First-principles data

Formula & Space group & System & Method & Remark & Result & experimental value \\
\hline
TaO$_2$F (tantalum dioxyfluoride) & P4/mmm & uniaxially strained by -3.6% along [001], zero transverse strain & DFT-PBE & - & mean nearest-neighbour distance 1.953 Å; shortest F nearest-neighbour distance 1.980 Å; distance from F to its farthest first-shell neighbor 1.980 Å & - \\
Ba$_2$PbSnO$_6$ & P4/mmm & - & DFT-PBEsol & - & electronic DOS in a window of about ±0.2 eV centered on the Fermi energy 0.214 states/eV per atom & - \\
Ba$_5$CoPb$_3$O$_{12}$ & Cm & - & PBE+U & - & maximum site-projected spin moment 2.530 Bohr magnetons & - \\
CrMoN$_2$ & Pmm2 & biaxial ε$_∥$ = +1%, (001) plane & DFT-PBE & - & cell volume per atom 9.3 Å^3/atom & - \\
InGaP2 & P3m1 & +2% uniaxial strain along [11-20] & GFN1-xTB (tight binding) & - & strain energy per atom 2.519 meV per atom; uniaxial stress (tension positive) 1.690 GPa & - \\
Ag$_2$CrF$_5$ & C2/c & - & PBE+U & - & cell volume per atom 14.6 Å^3/atom & - \\
WC-type niobium nitride & - & -3.6% (10-10) biaxial strain, out-of-plane dimension fixed & DFT-PBE & - & mean nearest-neighbour distance 2.172 Å; shortest Nb nearest-neighbour distance 2.172 Å; distance from Nb to its farthest first-shell neighbor 2.191 Å & - \\
HfW$_3$S$_4$O$_4$ & Cmmm & constrained to the HfTi$_3$S$_4$O$_4$ lattice & DFT-PBE & - & electronic DOS in a window of about ±0.4 eV centered on the Fermi energy 0.488 states/eV per atom & - \\
Ga$_2$NP & P-3m1 & constrained to the Al$_2$NP lattice & DFT-r2SCAN & - & electronic DOS in a window of about ±0.2 eV centered on the Fermi energy 0.278 states/eV per atom; ⟨v$_F$⟩ 10.66 10⁵ m/s & - \\
SbO$_2$ (diantimony tetroxide) & I4$_1$/amd & - & MS2 & - & electronic DOS in a window of about ±0.2 eV centered on the Fermi energy 0.207 states/eV per atom & - \\
BaCaTi$_2$O$_6$ & Fm-3m & biaxial ε$_∥$ = +3%, (110) plane & DFT-PBEsol & without LO-TO splitting & top zone-centre optical mode 764 cm⁻¹ & - \\
AlIn$_3$SbP$_3$ & R3m & constrained to the AlIn$_3$SbAs$_3$ lattice & DFT-PBEsol & - & mean nearest-neighbour distance 2.561 Å; mean bond length between the P site and its 4 nearest neighbours 2.602 Å & - \\
Cs$_5$AuSb$_2$ & R-3m & - & MACE-MPA-0 (machine-learned potential) & - & heat of formation -0.45 eV/atom & - \\
TaTi$_3$Si$_2$Ge$_2$ & Pmmm & uniaxially strained by +4.5% along [010], zero transverse strain & DFT-r2SCAN & - & computed bandgap 0.00 eV & - \\
Zn$_4$Se$_2$STe & Pm & biaxial ε$_∥$ = +1.5%, (010) plane & rSCAN & - & computed bandgap 1.11 eV & - \\
rutile hafnia & - & - & DFT-r2SCAN & - & computed direct band gap 4.532 eV & HfO2 (phase not stated): smallest direct gap = 5.9 eV \\
FeCl3 & Pm-3m & at 2 GPa & DFT-PBEsol & - & cell volume per atom 24.8 Å^3/atom & FeCl3 (R-3) at ambient pressure: volume = 23.12 Å³/atom (diffraction) \\
α-cristobalite silica & - & - & BKS (force field) & - & total energy with respect to the I4/mmm structure -54.64 meV per atom & - \\
Sn2Ge5S7 & C2/m & - & DFT-PBEsol & - & mean bond length between the S site and its 6 nearest neighbours 2.736 Å & - \\
MgZnO$_2$ & Cm & biaxial ε$_∥$ = +1%, (010) plane & DFT (LDA) & - & conduction-band effective mass 0.25 m₀ & - \\
Al2B2N3As & Pmm2 & at 4 GPa & HSE06@PBE & - & computed bandgap 1.36 eV & - \\
GaB7N8 & Imm2 & at 0.5 GPa & r²SCAN+D3(BJ) & - & harmonic mean of the directional hole effective masses 0.786 m₀ & - \\
YTiAl$_2$O$_6$ & I-42m & - & DFT-PBE & - & density 4.833 g cm⁻³; mean nearest-neighbour distance 1.952 Å; lattice parameter a 5.168 Å; cell length c 7.378 Å; mean bond length between the Ti site and its 4 nearest neighbours 2.132 Å & - \\
PdCo$_3$GeSi$_3$ & Pm & - & DFT-r2SCAN & - & heat of formation -0.35 eV/atom & - \\